Calculated properties

ordered In₀.₂Ga₀.₂Al₀.₆P [No. 160], (112̄0)-oriented surface, film 5.9 angstroms in thickness / DFT-r2SCAN / electron affinity χ 4.92 eV
zinc-blende ZnSe, C_{Se} defect, substitution level 1/16 / DFT-PBEsol (remark: doubtful: the moment doesn't fit the electron count, so bands are partly filled on this k-mesh) / theoretical max. energy gap near E_F 1.219 eV / theoretical E_LUMO − E_HOMO 0.000 eV; vs lab value: undoped ZnSe (cubic, F-43m): band gap 2.8 eV
W₂Mo [No. 63], (001)-oriented surface, film 4.5 angstroms in thickness / DFT-r2SCAN / work function φ 4.54 eV
NaYTl₂Cl₆ [No. 148], (112̄0)-oriented surface, film 15.0 angstroms in thickness / SOGGA / electron affinity χ 3.14 eV
ScHf₃N₄ [No. 221] / DFT-PBEsol / V/N 11.3 Å³/atom
BaPd₂Au₄ [No. 139] / DFT-r2SCAN / length of lattice vector a 7.115 Å / c-axis lattice parameter 5.534 Å
CsCl-type SmRh / DFT-r2SCAN / V/N 21.2 Å³/atom; vs lab value: volume 20.78 Å³/atom (diffraction)
ScNi₂B₂C, (100) slab, about 8 Å thick, orientation given in the ordered crystal's axes, with cobalt in place of the outermost nickel / DFT-r2SCAN / density of states within about 0.2 eV of the Fermi energy 0.440 states/eV per atom
GeSSe [Pmm2], sheet, 3 layers / HSE06+D3 / mean nearest-neighbour distance 2.281 Å / thickness d from the bottommost to the topmost atom 14.95 Å / average interlayer spacing 6.023 Å
SnGeTe2 [Cm], neutral Sn-on-Ge antisite (site 3 of 4), 48-atom cell, from the pure elements / DFT-HSE06 / E_form -0.42 eV
Ta₂W₄CN₅ [No. 156], Ti_{W} defect (site 1 of 4), x_Ti = 25% / TPSS / density of states within about 0.4 eV of the Fermi energy 0.328 states/eV per atom
B2 ThSb, (110)-oriented surface, film 16.2 angstroms in thickness / r2SCAN+SOC / work function φ 3.54 eV
TiV₅Ag₈ [No. 38] / DFT-r2SCAN (remark: doubtful: the cell and its end members may not have kept one structure) / Ti₃Ag₄–V₃Ag₄ mixing energy (I4/mmm endmembers as reference) 25.34 meV per atom
Cs₂Tl₃Br₅ [No. 12], Se_{Br} defect (next to 2 Tl), substitution level 1/15 / DFT-HSE06 / theoretical max. energy gap near E_F 1.898 eV / theoretical E_LUMO − E_HOMO 1.147 eV / net magnetic moment of the simulation cell (spin only) 1 μ_B / largest atomic spin magnetic moment 0.446 μ_B
ordered NbAs₀.₁₂₅P₀.₈₇₅ [No. 38], Bi_{P} defect (site 3 of 5), substitution level 1/14 / DFT-r2SCAN / ΔE_sub 3.87 eV
MgRuRhSi [No. 216], Ga_{Si} defect, substitution level 1/8 / r2SCAN-L (remark: doubtful: it includes the strain energy of another functional's geometry) / ΔE_sub 0.60 eV
Ga2Al2PSb3 [Cm], (010) surface, 10.5 Å film / DFT-r2SCAN / E_vac − E_VBM 5.04 eV
CoOsF₆ [No. 148], (112̄0)-oriented surface, film 10.4 angstroms in thickness / r2SCAN+rVV10 / electron affinity χ 6.11 eV
Pt₃Sn₄ [No. 166], neutral v_{Pt} defect (next to 1 Pt and 7 Sn), Sn-rich case, periodic cell with 28 atoms / DFT-PBEsol / E_form 0.50 eV
ordered MgGeSe₁.₅Te₁.₅ [No. 8] / DFT-PBEsol (remark: doubtful: it relaxed to a cell whose proportions differ from the given one's by over 8%) / formation enthalpy -0.37 eV atom⁻¹
BaAuCu [P-6m2], Ag substituting for Au, 1 in 8 / DFT-HSE06 / ΔE_sub 0.87 eV
Mg₄Sc₅Al [No. 123], neutral Sc_{Al} defect, 40 atoms per supercell / r2SCAN+rVV10 / density of states within about 0.4 eV of the Fermi energy 0.982 states/eV per atom
IrCo₂AgAl₄ [No. 166], (112̄0)-oriented surface, film 6.3 angstroms in thickness / SevenNet-l3i5 (machine-learned potential) / surface energy γ 1.44 J/m^2
PuO [No. 166], neutral Puᵢ defect, 28 atoms per supercell / DFT-r2SCAN / net magnetic moment of the simulation cell (spin only) 8.296 μ_B / largest atomic spin magnetic moment 4.689 μ_B
AuAl [No. 129], (110)-oriented surface, film 10.0 angstroms in thickness / DFT-PBEsol / density of states within about 0.2 eV of the Fermi energy 0.241 states/eV per atom
CaGaI₃ [No. 12], (110)-oriented surface, film 12.9 angstroms in thickness / DFT-r2SCAN / E_vac − E_VBM 6.11 eV
Sn₅Si₇ [No. 25] / PBEsol0 / theoretical max. energy gap near E_F 0.906 eV / theoretical E_LUMO − E_HOMO 0.906 eV
Fe₄CoSi, (101) slab, about 11 Å thick, orientation given in the ordered crystal's axes, with nickel in place of the outermost iron / DFT-PBEsol / density of states within about 0.2 eV of the Fermi energy 0.889 states/eV per atom / spin polarization near E_F -37.27 % / largest atomic spin magnetic moment 2.650 μ_B
Cd2Hg2ZnS5 [I-4m2], (100) surface, 8.1 Å film / DFT-HSE06 / E_vac − E_VBM 6.30 eV
scheelite-type BaWO₄ [No. 88], Bi_{W} defect, substitution level 1/4 / DFT-PBEsol / net magnetic moment of the simulation cell (spin only) 1 μ_B / largest atomic spin magnetic moment 0.157 μ_B
Ni₅Cu [No. 187] / PET-OMat-S (machine-learned potential) / formation enthalpy 0.03 eV atom⁻¹
Mn3Sn, (10-10) film, about 9 Å thick, with Pb for the outermost Sn / HSEsol / net magnetic moment μ 2.74 μB per atom